r²SCAN+rVV10 predicts that Nb2Te3 (space group C2/m, monoclinic) (spin-restricted) has a volume of 25.2 Å³ per atom. r²SCAN+U+rVV10 gives Ni3NaO6 (space group Cm, monoclinic) a volume of 11.3 Å³ per atom. r²SCAN+U gives TiMnLiO4 (space group P3121, trigonal) a volume of 10.6 Å³ per atom. HSE06 predicts that TiAl2La2SrO9 (space group I4/mmm, tetragonal) has a volume of 11.1 Å³ per atom. r²SCAN predicts that Ni2CaH2 (space group I4/mmm, tetragonal) has a volume of 11.5 Å³ per atom. r²SCAN gives Al17ZnFe9 (space group I4mm, tetragonal) a volume of 12.7 Å³ per atom. r²SCAN+U gives NiMoO4 (nickel molybdate) (space group P-421m, tetragonal) a volume of 10.7 Å³ per atom. r²SCAN gives Mo6TiN2S6 (space group R-3, rhombohedral) a volume of 16.2 Å³ per atom. r²SCAN gives Zr3MoN5 (space group C2/m) a volume of 11.8 Å³ per atom. r²SCAN+rVV10 gives Sn2Ge2Sb5 (space group R-3m, rhombohedral) a volume of 29.9 Å³ per atom. r²SCAN+rVV10 gives NbO2 (niobium dioxide) (space group P21/c, monoclinic) a volume of 11.6 Å³ per atom. When NbO2 (I41/a) is measured, the volume is 11.72 Å³/atom (diffraction). r²SCAN gives TaHf2MnN5 (space group C2/m, monoclinic) a volume of 11.0 Å³ per atom. r²SCAN predicts that NbLi3O3 (space group Pmn21, orthorhombic) has a volume of 9.7 Å³ per atom. PBEsol predicts that Pd7Co2V2Li (space group P4/mmm, tetragonal) has a volume of 13.3 Å³ per atom. r²SCAN predicts that AlCoSi (space group F-43m, cubic) has a volume of 13.5 Å³ per atom. r²SCAN gives La2Ba3Sb4 (space group P21/c, monoclinic) a volume of 38.3 Å³ per atom.